Compound, Space group, System, Functional, Result, measured
Ba2AlH7, C2/c, "gap: G0W0, wavelength: 589, thickness: 500", r2SCAN meta-GGA, calculated Kane parameter Ep for the transition across the lowest direct bandgap 0.46 eV, -
C14 Os2Sc, -, -, r2SCAN meta-GGA, mass density 14.26 g/cm^3; energy above the convex hull of competing phases -190 meV per atom; cohesive energy of the solid 7.18 eV atom⁻¹; Fermi-level density of states 0.88 per eV per atom, -
WRuB4, Pmmn, -, DFT (PBE), calculated bandgap 0.0 eV, -
In2RhCa, #63, -, r2SCAN meta-GGA, magnetic moment 0.0 μB per atom, -
KV4O5, P1, -, r²SCAN+U, mass density 4.86 g/cm^3; energy above the convex hull of competing phases 32 meV per atom, -
Rb3SbTe4, #217, -, r²SCAN+rVV10, magnetic moment 0.0 μB per atom, -
FePbBa2O6, #99, -, r2SCAN meta-GGA, largest atomic magnetic moment 2.94 Bohr magnetons; Js 0.00 T; absolute DOS spin polarization at EF 0.0 %; energy of the lowest non-ferromagnetic order relative to the ferromagnetic state -43 meV per magnetic atom, -
SnAlNaS4, #82, -, r2SCAN meta-GGA, magnetic moment 0.0 μB per atom, -
NpSe2, Immm, -, r²SCAN+rVV10, largest atomic magnetic moment 3.55 Bohr magnetons; absolute DOS spin polarization at EF 92 %, -
LuRhPb, P-62m, no spin, r2SCAN meta-GGA, shear modulus G 41.3 GPa; Young's modulus (Y) 110 GPa, -
FeAlO3, R3c, -, r²SCAN+U, volume 9 Å³/atom, "FeAlO3 (Pna21): volume 9.85 Å³/atom (298 K, diffraction)"
NaTl2FeCl6, Fm-3m, -, r²SCAN+rVV10, largest atomic magnetic moment 3.98 Bohr magnetons; Js 0.00 T; energy of the lowest non-ferromagnetic order relative to the ferromagnetic state -8.7 meV per magnetic atom, -